| formula | symmetry | system | functional | remark | result | observed |
|---|---|---|---|---|---|---|
| ilmenite-type MnNiO3 | No. 148 | substitutional Mg impurity at the Mn site, x_Mg = 25% | hybrid DFT (HSE06) | not the ground state | computed largest energy gap near the Fermi level 1.143 eV; computed E_gap (HOMO-LUMO) 0.412 eV; total magnetic moment per cell 15 Bohr magnetons; maximum site-projected spin moment 3.183 Bohr magnetons | MnNiO3 (rhombohedral, R-3): band gap = 2.2 eV (nanostructure, UV-visible absorption) |
| Zn6SSe3Te2 | No. 156 | neutral Te vacancy (site 2 of 2), 36 atoms per supercell | DFT (PBE) | - | average outward displacement of the defect's nearest neighbors -0.203 Å; displacement d_max of the most displaced host atom 0.803 Å | - |
| ordered Ge0.25Si0.75O2 | No. 10 | neutral Ge vacancy, 72 atoms per supercell | DFT (PBE) | doubtful: the moment doesn't fit the electron count, so bands are partly filled on this k-mesh | total magnetic moment per cell 2.596 Bohr magnetons; maximum site-projected spin moment 0.259 Bohr magnetons | - |
| BaSr2O3 | No. 164 | (10-10) surface plane, 9.6 Å thick film | DFT (PBE) | - | ionisation energy 2.6 eV | - |
| Fe3Co2 | No. 166 | (0001) surface plane, 4.1 Å thick film | DFT (PBE) | - | work function 4.4 eV | - |
| Li4BaN2 | No. 141 | (1 1 0) surface plane, 4.1 Å thick film | DFT (PBEsol) | - | mean NN distance 2.002 Å; film thickness (nucleus to nucleus) 2.797 Å; separation of the closest pair of atoms 1.814 Å | - |
| alpha-quartz SiO2 | P3221 | (0001) surface, 5.5 Å film | DFT (r2SCAN) | - | EA 4.4 eV | SiO2 (phase not stated): electron affinity = 0.9 eV |
| Sn2PtSSe5 | - | sheet | rev-vdW-DF2 | doubtful | ionisation energy 5.8 eV | - |
| Hf4Zr2AlGa | No. 25 | - | revTPSS | - | near-Fermi-level density of states (DOS, window half-width ≈ 0.4 eV) 0.937 states/eV per atom | - |
| ordered PbS0.5Se0.5 | No. 166 | - | DFT (PBEsol) | - | average volume per atom 27 Å³/atom | - |
| niobium disulfide | - | neutral Nb antisite on the S site in a sheet, S-rich limit, 36-atom supercell | optB88-vdW | doubtful: it includes the strain energy of another functional's geometry | ΔE_f 6.8 eV | - |
| copper hydride | No. 186 | (10-10) surface plane, 4.9 Å thick film | PBE+D3 | - | EA 4.1 eV | - |